Calculations on rhombohedral SiBiSe3 [R-3] with r2SCAN+D3(BJ) yield an electron effective mass m* of 0.19 mₑ. Calculations on orthorhombic ordered Ta0.5Nb0.5Bi [Pmm2] (+2% biaxial strain parallel to (010), zero out-of-plane strain) with PBEsol (remark: without LO-TO splitting) yield a highest optical phonon frequency at Γ of 199 cm-1. With PET-MAD-S 1.6 (machine-learned potential), we obtain for rhombohedral SrLi4P2 [R-3m] an enthalpy of formation of -1.0 eV per atom. With AM05, we obtain for trigonal CdZn3Se3Te [P3m1] a computed band gap of 0.0 eV. Calculations on monoclinic Ca3AlGa2Si2NbO14 [C2] (+1% [100] uniaxial strain) with r2SCAN yield an a of 14.13 angstrom, a unit-cell parameter b of 8.033 angstrom, a c of 4.946 angstrom, a crystal density of 3.903 g/cc, a mean NN distance of 1.807 angstrom and a shortest Ga–neighbor distance in the first coordination shell of 1.831 angstrom. With PBEsol, we obtain for monoclinic AgHg2InSe4 [Cm] a Debye temperature ΘD from the average sound velocity of 154.7 K. Calculations on trigonal MgScTi [P3m1] (same cell size and shape as MgScZr) with PET-MAD-S 1.6 (machine-learned potential) (remark: without LO-TO splitting) yield a highest optical phonon frequency at Γ of 225 cm-1. Calculations on tetragonal ordered Sr0.5Ca0.5Si2 [I-4m2] with r2SCAN yield an enthalpy of formation of -0.4 eV per atom. Calculations on orthorhombic Ti2GaGe3 [Amm2] with HSE06 (remark: doubtful: the k-mesh, or the interpolation on it, may be too coarse) yield a near-Fermi-level density of states (DOS, window half-width ≈ 0.2 eV) of 0.252 states/eV per atom. With PET-OMAD-S (machine-learned potential), we obtain for tetragonal BaInAl [I4/mmm] a Voigt–Reuss–Hill shear modulus of 15.97 GPa, a Young's modulus (Voigt–Reuss–Hill average) of 40.00 GPa, an elastic modulus C11 of 51.14 GPa, an elastic modulus C12 of 2.95 GPa, an elastic modulus C13 of 23.01 GPa and an elastic modulus C33 of 46.35 GPa. Calculations on rhombohedral GaAl3As3Bi [R3m] with PET-OMAD-S (machine-learned potential) yield a volume per atom of 25 Å3/atom. With MACE-MPA-0 (machine-learned potential), we obtain for tetragonal CaMgAsBr [P4/nmm] an enthalpy of formation of -1.2 eV per atom. With MACE-MPA-0 (machine-learned potential), we obtain for monoclinic Y2Cu3In [Cm] an enthalpy of formation of -0.3 eV per atom. With MEAM (force field), we obtain for trigonal NiCu2 [P-3m1] (ε = +2.25% along [11-20], all other strain components zero) a total energy per atom referenced to zero strain of 4.413 meV per atom and a σ (uniaxial, tension positive) of 5.244 GPa. Calculations on Zn2GeSiAs4 [I-4] with mBEEF yield an enthalpy of formation of -0.2 eV per atom. Calculations on rock salt tin arsenide (at a pressure of 1 GPa) with SCAN yield a near-Fermi-level density of states (DOS, window half-width ≈ 0.2 eV) of 0.291 states/eV per atom and an avg. Fermi velocity vF of 16.09 10⁵ m/s. In experiments on TiSe2 (P-3m1), the volume is 21.60 Å³/atom (diffraction). With PBEsol, we obtain for orthorhombic titanium diselenide [Pbcn] a volume per atom of 21 Å3/atom. Calculations on rhombohedral Pt4Hg [R-3m] with r2SCAN yield a crystal density of 20.14 g/cc, a mean NN distance of 2.789 angstrom, an a of 2.857 angstrom, a c of 34.31 angstrom and an average Hg-site bond length (12 nearest neighbors) of 2.873 angstrom. When CdIn2Te4 (I-4) at ambient pressure is measured, the band gap is 1.27 eV (optical absorption). With GLLB-SC, we obtain for defect chalcopyrite cadmium indium telluride (at a pressure of 2 GPa) a computed band gap of 1.7 eV. With PBEsol, we obtain for trigonal Ta2NbW3C3 [P3m1] (remark: without LO-TO splitting) a highest optical phonon frequency at Γ of 681 cm-1. With vdW-DF3-opt2, we obtain for orthorhombic Y2RhSi [Amm2] a volume per atom of 21 Å3/atom. With PBEsol, we obtain for Cs2BaCa2Se4 [C2/m] a Debye temperature ΘD from the average sound velocity of 146.2 K. With HSE12s, we obtain for tetragonal Lu3RhNi2 [P4/mmm] a near-Fermi-level density of states (DOS, window half-width ≈ 0.2 eV) of 0.450 states/eV per atom. Calculations on rhombohedral MgZrN2 [R-3m] (at a pressure of 10 GPa) with PET-OMat-S (machine-learned potential) yield an average lattice thermal conductivity at 300 K of 22.79 W/(m K), a lattice thermal conductivity perpendicular to the c axis at 300 K of 25.06 W/(m K), a c-axis phonon thermal conductivity κph at T = 300 K of 18.24 W/(m K) and an isotopically pure lattice thermal conductivity κ_pure at 300 K, averaged over x, y and z of 23.91 W/(m K). Calculations on monoclinic K2CdSiS3Te [Cm] with PBEsol yield an electron effective mass m* of 0.25 mₑ. With PET-MAD-S 1.6 (machine-learned potential), we obtain for orthorhombic Rh2Ni2Mg3In [Fmmm] ((100)-plane biaxial strain: -1.5%) (remark: without LO-TO splitting) a highest optical phonon frequency at Γ of 349 cm-1. Calculations on trigonal NbWSi2C4 [P3m1] with HSE06 yield a minimum optical phonon frequency ω_min at the Γ point (imaginary modes negative) of 84.44 cm-1. With r2SCAN, we obtain for monoclinic CsC2O2 [C2/m] a volume per atom of 19 Å3/atom. With HSE06, we obtain for tetragonal Zn4SnSiO8 [I-4] a computed band gap of 3.6 eV. With MACE-MPA-0 (machine-learned potential), we obtain for Cu4Sb [I4/m] a volume per atom of 14 Å3/atom. Calculations on tetragonal K2FeGeTe4 [I-42m] (+1% [001] uniaxial strain) with r2SCAN (remark: without LO-TO splitting) yield a highest optical phonon frequency at Γ of 256 cm-1. Calculations on orthorhombic Zr3SiSe [Cmcm] ((001)-plane biaxial strain: +1.6%) with r2SCAN yield a near-Fermi-level density of states (DOS, window half-width ≈ 0.2 eV) of 0.534 states/eV per atom, a total energy per atom referenced to zero strain of 5.046 meV per atom and an average in-plane normal stress (+ tensile, − compressive) of 2.260 GPa.